| compound | symmetry | system | method | remark | result | experiment |
|---|---|---|---|---|---|---|
| MoTeSe | R3m | ε_biax = +3% in the (0001) plane | DFT-HSE06 | - | calculated Eg 0.83 eV | - |
| Ta2O5 | Cm | +1.5% shear strain between [100] and [010] | DFT-r2SCAN | doubtful: the result may have an error that comes from the set-up or the analysis | longest O–neighbour distance in the first coordination sphere 2.445 angstrom | - |
| Cd2ZnTe3 | I-4m2 | - | Stillinger-Weber (force field) | - | C44 21.76 GPa; Poisson's ratio (Voigt–Reuss–Hill average) 0.311; longitudinal sound speed in the polycrystalline material 3.525 km s⁻¹; speed of sound (shear waves, polycrystal) 1.845 km s⁻¹; elastic Debye temperature θD 193.5 K | - |
| HfZr2O6 | C2 | - | WC | - | calculated minimum direct band gap 4.889 eV | - |
| YGeSbTe4 | I-4m2 | - | DFT-PBEsol | - | crystallographic density Dx 6.032 g cm⁻³; mean distance to the closest neighbouring atom 2.999 angstrom; lattice constant a 6.039 angstrom; cell length c 11.98 angstrom; ⟨d⟩ from the Y site to its 6 NNs 3.020 angstrom | - |
| hafnium orthosilicate | F-43m | uniaxially strained by -1.2% along [111] | HSE06@PBE | - | calculated Eg 6.41 eV | unstrained HfSiO4 (amorphous): band gap = 6.0 eV |
| Ba2SrTi3O9 | P4mm | ε_biax = -0.8% in the (001) plane | revPBE | - | hole effective mass mh* harmonically averaged over directions 1.415 m_0; strain energy per atom 1.140 meV atom⁻¹; mean biaxial stress (tension positive) -1.770 GPa | - |
| cubic BaFeO3 | - | - | MS2 | doubtful: the k-mesh, or the interpolation on it, may be too coarse | maximum spin magnetic moment on a single atom 2.959 μB | - |
| HfZrTi2O8 | Pmmm | ε_biax = -1% in the (001) plane | DFT-r2SCAN | - | hole effective mass mh* harmonically averaged over directions 2.335 m_0; strain energy per atom 4.400 meV atom⁻¹; mean biaxial stress (tension positive) -6.202 GPa | - |
| θ-CuGa2 | P4/mmm | +4.5% biaxial strain in the (001) plane, other dimensions held | DFT (LDA) | without LO-TO splitting | ω_max(Γ) 221 1/cm | - |
| In3GaSe2S2 | R3m | ε_biax = +2.4% in the (0001) plane | rev-vdW-DF2 | - | strain energy per atom 7.307 meV atom⁻¹; mean biaxial stress (tension positive) 1.797 GPa | - |
| Zn4ZrSb2As2 | P4/mmm | - | MACE-MPA-0 (machine-learned potential) | - | C44 16.86 GPa | - |
| HfTiB2 | Pmc21 | - | r2SCAN+rVV10 | - | calculated Eg 0.00 eV | - |
| La5YO9 | R3 | ε_biax = +1.2% in the (0001) plane | DFT-PBEsol | - | calculated Eg 3.75 eV | - |
| Au2CuSn3 | P63/mmc | - | MACE-MPA-0 (machine-learned potential) | - | E_f -0.14 eV atom⁻¹ | - |
| ZrGe2SiO8 | Cmmm | - | DFT-PBEsol | - | E_f -2.37 eV atom⁻¹ | - |
| InPS4 | I-4 | external pressure of 3 GPa | PBEsol+D3(BJ) | - | calculated Eg 2.21 eV | InPS4 (I-4) at ambient pressure: band gap = 3.44 eV |
| MgZnNI | R3m | external pressure of 16 GPa | DFT-PBE | - | ΔV/V0 -15.52 % | - |
| BaTaO3 | Pm-3m | - | DFT-PBE | doubtful: it includes the strain energy of another functional's geometry | E_f -2.83 eV atom⁻¹ | - |
| LaBiTi2O6 | P4/mmm | - | LAK | - | electronic DOS in a window of about ±0.2 eV centered on the Fermi energy 0.660 states/eV per atom | - |
| hexagonal indium(III) nitride | - | - | DFT (LDA) | doubtful | polycrystalline shear modulus in the Voigt-Reuss-Hill approximation 55.20 GPa; E_VRH 147.1 GPa; C11 226.6 GPa; C12 117.5 GPa; C13 96.87 GPa; C33 237.4 GPa | C12 = 104 GPa (wurtzite, 300 K); InN (P63mc): C11 = 225 GPa (film, grazing-incidence inelastic x-ray scattering), C13 = 108 GPa (film, grazing-incidence inelastic x-ray scattering), C33 = 265 GPa (film, grazing-incidence inelastic x-ray scattering) |
| InGaAl6N8 | C2/m | - | DFT-PBEsol | - | crystallographic density Dx 5.258 g cm⁻³; mean distance to the closest neighbouring atom 2.012 angstrom; lattice constant a 9.298 angstrom; unit-cell edge length b 4.185 angstrom; cell length c 8.318 angstrom; conventional unit cell angle β 116.5 deg | - |
| Al2GaNAs2 | P3m1 | - | DFT-PBEsol | - | electronic DOS in a window of about ±0.2 eV centered on the Fermi energy 0.103 states/eV per atom | - |
| ZnSiSb2 | P3m1 | - | DFT (LDA) | - | electronic DOS in a window of about ±0.2 eV centered on the Fermi energy 0.281 states/eV per atom | - |